Computed values

Task: estimate the PET-MAD-S 1.6 (machine-learned potential) result for Al4Zr2C5 (R-3m).
Answer: V/N 12.1 Å^3/atom
As measured, Al4Zr2C5 (R3m) has a volume of 11.86 Å³/atom (diffraction).

Task: estimate the PBE result for Co2NiRuSi8 (No. 12) ((010) in-plane biaxial strain of +1%).
Answer: V/N 13.6 Å^3/atom

Q: What does PET-OMAD-S (machine-learned potential) give for CdHgSSe (No. 156) ((0001) in-plane biaxial strain of -3%)?
A: The V/N is 25.8 Å^3/atom.

Task: estimate the LDA result for boron arsenide (BAs) (No. 194).
Answer: V/N 17.5 Å^3/atom
In experiments on BAs (F-43m), the volume is 13.63 Å³/atom (diffraction).

Q: What does r2SCAN+rVV10 give for rocksalt cadmium sulfide (No. 225)?
A: The V/N is 20.1 Å^3/atom.
Experimentally, CdS (F-43m) has a volume of 24.81 Å³/atom (diffraction).

Q: What does PBEsol give for MgPb2TeO6 (Fm-3m)?
A: The V/N is 12.7 Å^3/atom.
As measured, it has a volume of 12.79 Å³/atom (diffraction).

Q: What does rVV10 give for FeCl2 (C2/m) (remark: not the ground state)?
A: The V/N is 21.3 Å^3/atom.
Measurements on FeCl2 (R-3m) find a volume of 21.91 Å³/atom (diffraction).

Q: What does PBE give for CoIr2 (No. 164) ((0001) in-plane biaxial strain of +1%)?
A: The V/N is 13.7 Å^3/atom.

Q: What does PBEsol give for Ir3Pt (No. 221)?
A: The V/N is 14.3 Å^3/atom.

Q: What does rigid-ion Morse (force field) give for ZrTiO4 (Cmmm) (+1.2% biaxial strain in the (001) plane)?
A: The V/N is 11.8 Å^3/atom.

Task: estimate the PET-OMat-S (machine-learned potential) result for AlCoNb2S2 (No. 6) ([100] axis strained uniaxially by -1%).
Answer: V/N 15.4 Å^3/atom

Task: estimate the PBE result for As2In6P3Sb (No. 157) ((0001) in-plane biaxial strain of -1%).
Answer: V/N 28.6 Å^3/atom

Task: estimate the PBE result for F6LiPt (No. 148).
Answer: V/N 13.2 Å^3/atom

Q: What does PBEsol give for Cd2MoO7Si (No. 8)?
A: The V/N is 13.7 Å^3/atom.

Q: What does LDA give for ordered WSe0.5Te1.5 (No. 156) ((0001) in-plane biaxial strain of +1.2%)?
A: The V/N is 23.1 Å^3/atom.

Task: estimate the CHGNet 0.3.0 (machine-learned potential) result for manganese(II,III) oxide (Mn3O4) (No. 216).
Answer: V/N 11.8 Å^3/atom
In experiments on Mn3O4 (I41/amd), the volume is 11.16 Å³/atom (diffraction).

Task: estimate the PET-OMat-S (machine-learned potential) result for trirutile zinc tantalate ([110] axis strained uniaxially by -2.4%).
Answer: V/N 11.7 Å^3/atom
In experiments on unstrained ZnTa2O6 (Pbcn), the volume is 11.32 Å³/atom (diffraction).

Q: What does PBE give for NiCu (Pm-3m)?
A: The V/N is 11.4 Å^3/atom.

Task: estimate the PBEsol result for Ti4CdAlC2 (P-6m2) (-0.8% biaxial strain in the (10-10) plane).
Answer: V/N 13.9 Å^3/atom

Task: estimate the PBE result for fcc gold.
Answer: V/N 17.9 Å^3/atom
Experimentally, it has a volume of 16.88 Å³/atom (293 K, diffraction).

Task: estimate the PBEsol result for O6PbSnZr2 (No. 123).
Answer: V/N 14.1 Å^3/atom

Q: What does LDA give for 2H-MoTe2 (P63/mmc)?
A: The V/N is 24.8 Å^3/atom.
Experiment gives it a volume of 24.96 Å³/atom (diffraction).

Task: estimate the PBEsol result for vanadium sesquioxide (V2O3) (No. 166) (at p = 8 GPa).
Answer: V/N 14.8 Å^3/atom
Experimentally, V2O3 (R-3c) at ambient pressure has a volume of 9.91 Å³/atom (diffraction).

Q: What does PBE give for HfNTi (No. 31)?
A: The V/N is 14.0 Å^3/atom.